First-principles data

Formula & Space group & Case & Theory & Remark & Result & experimental value \\
\hline
V2FePd5 & P-4m2 & - & MACE-MPA-0 (machine-learned potential) & - & second-order elastic constant C44 104.9 GPa; VRH Poisson's ratio 0.308; polycrystalline longitudinal sound velocity 5.059 km/s; isotropic aggregate VS 2.665 km/s; θD from the mean sound velocity 364.6 K & - \\
LaRu2Si2 & I4/mmm & - & PBEsol+DMFT & - & largest persistent d-electron local moment in the paramagnet 0.032 μB; largest equal-time local magnetic moment of any d shell 1.434 μB; mass enhancement m*/m 1.072 & - \\
PdCo3GeSi3 & R3 & at 5 GPa & DFT (r2SCAN) & - & volumetric strain -2.303 % & - \\
KInSe2 & R-3m & - & hybrid DFT (HSE06) & - & volume 27.4 Å^3/atom & KInSe2 (C2/c): volume = 31.17 Å³/atom (diffraction) \\
CoAl2 & Fm-3m & - & SCAN+rVV10 & - & volume 14.4 Å^3/atom & - \\
Mg2TiSiN4 & Pmn21 & biaxially strained by +1% in the (001) plane & hybrid DFT (HSE06) & - & volume 11.5 Å^3/atom & - \\
Na2ScBiSe2S2 & P2/m & - & optPBE-vdW & doubtful & CBM effective mass 0.84 mₑ & - \\
β-acetonitrile (C2H3N) & - & under 3 GPa & GW (G0W0 from PBEsol) & - & calculated electronic band gap 9.50 eV & - \\
SnIBr2 & C2/m & - & MACE-MPA-0+D3(BJ) (machine-learned potential) & - & isotropic shear modulus μ (Hill approximation) 3.60 GPa; Young's modulus (Voigt–Reuss–Hill average) 9.40 GPa; VRH Poisson's ratio 0.306 & - \\
MgGa2O4 & Cmce & - & DFT (PBEsol) & - & volume 10.9 Å^3/atom & - \\
CoFeBi2O8 & Cmmm & +2.25% equibiaxial strain in (100), other strain components zero & MACE-MPA-0 (machine-learned potential) & - & strain energy 12.41 meV per atom; average in-plane stress (tensile positive) 6.714 GPa & - \\
simple hexagonal Si & - & - & LDA (VWN) & - & D(E) averaged from about 0.2 eV below to about 0.2 eV above EF 0.375 states/eV per atom; mean carrier speed at the Fermi energy 14.30 10⁵ m/s & - \\
In2GaAs3 & C2/m & biaxially strained by -2% in the (001) plane & DFT (PBEsol) & - & volume 21.2 Å^3/atom & - \\
FeBiO4 & I41md & - & DFT (r2SCAN) & - & volume 12.3 Å^3/atom & - \\
Fe3CuPtNi7 & Pmmm & - & vdW-DF2 & doubtful: it includes the strain energy of another functional's geometry & formation energy from the elements 0.01 eV atom⁻¹ & - \\
ordered Mg0.25Cd0.75S0.25Te0.75 & R3m & - & mBJ & - & reciprocal of the direction-averaged inverse hole effective mass 0.386 mₑ & - \\